According to r²SCAN, an interstitial bromine atom (Br(i)) in cubic SrTaO3 has a ΔV on adding one Br atom of 15.2 Å^3 and a change in the cell's net magnetic moment due to a single bromine interstitial of 0.00 μ_B.
At the DD-RSH-CAM with spin-orbit coupling level, tetragonal AgAlGeSe4 (I-4) shows a calculated band-gap energy of 2.82 eV. Experimentally, AgAlGeSe4 (phase not stated) has a band gap of 2.02 eV.
At the DD-r2SCANH with spin-orbit coupling level, triclinic Ba4Sr2Y3Sb3O18 (P1) shows a DD-r²SCANH Eg(min. direct) − Eg(fundamental) of 0.00 eV.
At the r²SCAN level, the (111) face of cubic Zr4Pt2N (Fd-3m) (remark: on the Zr3Pt side of (111), with the saddle 0.94 eV below the gas) shows a H2O dissociation barrier starting from the gas-phase molecule at the r2SCAN level of 0.00 eV.
At the r2SCAN+rVV10 level, monoclinic AgGaTeSe (Cc) shows a magnetization M of 0.00 Bohr magnetons per atom.
According to an estimate of Ce³⁺'s light (PBEsol ΔSCF and a learned potential's force constants), trigonal NaLaP2S6 (P-31c) has an estimated ΔE_Stokes(Ce³⁺) of 0.44 eV and a predicted full width at half maximum of each of the two Ce³⁺ emission sub-bands at 300 K of 262 meV.
According to the study of adsorption in HSE06 (starting from r2SCAN's structures), the (111) face of orthorhombic SrRu2B2 (Fddd) has a H adsorption energy (HSE06) of -0.977 eV.
According to r²SCAN, the (111) face of tetragonal Ca5Sn3O (I4/mcm) has a work function of 2.99 eV.
According to r2SCAN+rVV10, Na5SnBi4 (P4/mmm) has a magnetization M of 0.00 Bohr magnetons per atom.
At the r²SCAN level, Hf2FeSi2 (C2/m) shows a magnetization M of 0.00 Bohr magnetons per atom.
At the r2SCANh level, triclinic Mg15CdGa8P8N32 (P1) shows a calculated band-gap energy of 3.79 eV.
At the GGA-PBEsol level, Pd2ZrIn (Fm-3m) (elements: metals) shows a formation energy of the most stable exchange antisite pair of 1.37 eV.
According to r2SCAN+D4, orthorhombic ZrTe5 (Cmcm) has an E_exf per unit area of 13.4 meV/Å² and an exfoliation energy excluding the vdW contribution of 3.97 meV/Å².
According to the Wannier-Mott model (on r2SCAN's masses and permittivity), monoclinic Ga3SiCN3 (Pm) (remark: by the Wannier-Mott model) has a calculated exciton binding energy included in the optical gap of 0.08 eV.
At the r²SCAN level, cubic Ca2SiO4 (Fd-3m) shows a bulk elastic modulus of 150 GPa. When Ca2SiO4 (P21/c) is measured, the bulk modulus is 103 GPa (powder).
At the a Pourbaix diagram (r2SCAN+rVV10, with tabulated energies of ions and oxides) level, monoclinic Zn2Sn2Sb3P (C2) (pH: 7) shows an aqueous decomposition free energy ΔG_pbx at 1.23 V and pH 7 of 5.03 eV atom⁻¹, a fraction of non-O, non-H atoms dissolved or released as gas at pH 7 and 1.23 V of 8 % and a PBR based on oxygen-containing solid products (pH 7, 1.23 V) of 1.2.
At the HSEsol level, orthorhombic Cs10AsNS8Cl4 (Imm2) shows a calculated band-gap energy of 2.49 eV.
According to r2SCANh, tetragonal VN (I4/mmm) has a calculated minimum direct energy gap of 0.93 eV, a density of 5.91 g/cm³ and a decomposition energy (negative if stable) of 33 meV per atom. In experiments on VN (cubic, Fm-3m), the density is 6.11 g/cm³.
At the r²SCAN level, tetragonal Pd3Hg (I4/mmm) shows a shear modulus of 41 GPa and a Young's modulus of elasticity of 113 GPa.
At the r2SCAN+D4 level, rhombohedral GeSe (R3m) shows a density of 5.42 g/cm³ and a decomposition energy (negative if stable) of 46 meV per atom. Experiment gives GeSe (orthorhombic, Pnma) a density of 5.6 g/cm³ (298 K).
According to RPBE, the (001) face of tetragonal Ba2Nb5O9 (P4/mmm) has a non-dissociative N2 adsorption energy with the RPBE functional of -0.28 eV.
According to HSE06+D3, In2CrTe4 (C2/m) has a ΔEf of -0.42 eV atom⁻¹.
According to r²SCAN, Sn6SiO8 (P63mc) has an average volume per atom of 18.3 Å³/atom. In the lab, it shows a volume of 18.77 Å³/atom (diffraction).
According to the study of adsorption in HSE06 (starting from r2SCAN's structures), the (100) surface of Ti3TlC (Pm-3m) has a H adsorption energy (HSE06) of -0.984 eV.
At the r2SCAN+rVV10 level, the (20-21) surface of Sc2SbTe (P63/mmc) shows a surface energy of 0.96 J/m².
According to r²SCAN, the (201) face of tetragonal Pd4CdSi2 (P42/mnm) has a work function of 4.66 eV.
According to HSE06+D3, CuGeAsSe (R3m) has a magnetization M of 0.00 Bohr magnetons per atom.
At the r2SCAN+rVV10 level, Mn4SbAs3 (P-6m2) shows a magnetization M of 1.82 Bohr magnetons per atom.
According to r²SCAN, monoclinic BaWN3 (P21/c) has a density of 7.19 g/cm³, a decomposition energy (negative if stable) of 37 meV per atom and a cohesive energy of the solid of 5.67 eV atom⁻¹.
According to r2SCAN+rVV10, Zr5Te4 (I4/m) has an average volume per atom of 25.1 Å³/atom. In the lab, it shows a volume of 24.74 Å³/atom (293 K, diffraction).
At the HSE06+D3 level, tetragonal ordered MgTe0.5Se0.5 (I-42d) shows a calculated minimum direct energy gap of 3.46 eV, a calculated electronic band gap Eg with SOC included of 3.27 eV, a density of 3.73 g/cm³ and a decomposition energy (negative if stable) of 87 meV per atom.
According to the RPA on formation and cohesion (on r2SCAN's orbitals), CuAu3 (Pm-3m) has a RPA formation energy of -0.04 eV atom⁻¹ and a cohesive energy E_coh from ACFDT-RPA of 3.32 eV atom⁻¹. Experiment gives CuAu3 (phase not stated) a formation enthalpy of -16.1 kJ/mol (298 K).